Simulation summary

Mo3TaCN (Imm2, No. 44) by HSEsol+SOC => density of states within about 0.2 eV of the Fermi energy 0.280 states/eV per atom
InPdAu2 (I-4m2, No. 119) by SevenNet-0 (machine-learned potential) => formation energy from the elements -0.29 eV atom⁻¹
Zn3MgO4 (R-3m, No. 166) by DFT (LDA) => theoretical Eg^dir 1.628 eV; vs lab value: Mg0.25Zn0.75O (alloy, wurtzite, P63mc): band gap 3.8 eV (film, 300 K, optical absorption)
GaInNa2Se4 (I-4, No. 82), at 0.5 GPa by WC (remark: doubtful: it relaxed to a cell whose proportions differ from the given one's by over 8%) => average volume per atom 27.4 Å³ per atom
BiAg3Te4 (I-42m, No. 121) by DFT (LDA) => density of states within about 0.2 eV of the Fermi energy 0.525 states/eV per atom
ZnNbSc2 (P4/mmm, No. 123), -1.2% biaxial strain in the (100) plane by DFT-PBEsol => theoretical energy band gap 0.00 eV
Au3Na2KAs2 (R-3m, No. 166) by hybrid DFT (HSE06) => theoretical energy band gap 0.75 eV
CuAl2-type In2Cu by PET-OMat-S (machine-learned potential) => formation energy from the elements 0.01 eV atom⁻¹
Cd3MgF8 (Immm, No. 71) by DFT-PBEsol => orientationally averaged electronic relative permittivity εr,∞ 2.495, polarization-averaged long-wavelength refractive index 1.579
Cu2CdSiSe4 (Pmn21), -1% uniaxial strain along [100] by hybrid DFT (HSE06) => a-axis lattice constant 7.964 Å, unit cell dimension b 6.896 Å, length of lattice vector c 6.609 Å, mass density 5.339 g/cm3, mean NN distance 2.368 Å, smallest first-neighbour distance of silicon 2.288 Å
Ga2MgGeN4 (Pmm2, No. 25) by DFT (LDA) => average volume per atom 11.3 Å³ per atom
LaCuSnS3 (P21/m) by DFT (r2SCAN) (remark: doubtful: it relaxed to a cell whose proportions differ from the given one's by over 8%) => ε(0) 17.5
Pt3Al (Pm-3m, No. 221) by vdW-DF-cx => density of states within about 0.2 eV of the Fermi energy 0.672 states/eV per atom, average electron speed at the Fermi level 3.857 10⁵ m/s
Cd4Se2STe (Pm, No. 6) by hybrid DFT (HSE06) => theoretical Eg^dir 1.147 eV
Pt3Co (Pm-3m, No. 221) by r²SCAN+rVV10 => density of states within about 0.4 eV of the Fermi energy 0.781 states/eV per atom, spin polarisation near the Fermi level -19.40 %, highest spin magnetic moment among all atomic sites 2.257 μ_B; vs lab value: ordered moment 1.64 μB (L1_2 ordered, for Co, bulk, chemically ordered, polarized neutron scattering)
In3GaAs4 (P2/m, No. 10), at 6 GPa by DFT (r2SCAN) => distance from gallium to the furthest atom in its first coordination sphere 2.685 Å, volume change -6.891 %
Zn3CdS2Te2 (Pm, No. 6) by GLLB-SC => mh* (harmonic average over directions) 0.257 m_e
V2SnSrO8 (P-3m1, No. 164) by DFT-PBEsol => lowest optical phonon frequency at Γ (imaginary shown as negative) -55.67 cm⁻¹, orientationally averaged electronic relative permittivity εr,∞ 3.672, polarization-averaged long-wavelength refractive index 1.916, double refraction (ne − no) -0.073
RuHf3N4 (Cmmm, No. 65) by DFT-PBEsol => B0 231 GPa
zinc blende HgSe, -1.5% uniaxial strain along [111], other dimensions held by DFT-PBEsol (remark: without LO-TO splitting) => maximum zone-center phonon frequency (no LO-TO splitting) 130 cm⁻¹; vs lab value: unstrained HgSe (F-43m): highest zone-centre phonon 133 cm⁻¹ (90 K, Raman scattering)
SnGe (Pmna), +2% uniaxial strain along [010] by DFT (r2SCAN) => a-axis lattice constant 4.302 Å, unit cell dimension b 8.893 Å, length of lattice vector c 6.062 Å, mass density 5.480 g/cm3, mean NN distance 2.585 Å, smallest first-neighbour distance of tin 2.673 Å
Mo4Ta (P-1, No. 2) by DFT (r2SCAN) => average volume per atom 16.0 Å³ per atom
Ti4O (Pm-3m, No. 221) by hybrid DFT (HSE06) => average volume per atom 14.1 Å³ per atom
RuLiF6 (P312, No. 149), +2.4% biaxial strain in the (0001) plane by hybrid DFT (HSE06) => theoretical energy band gap 3.55 eV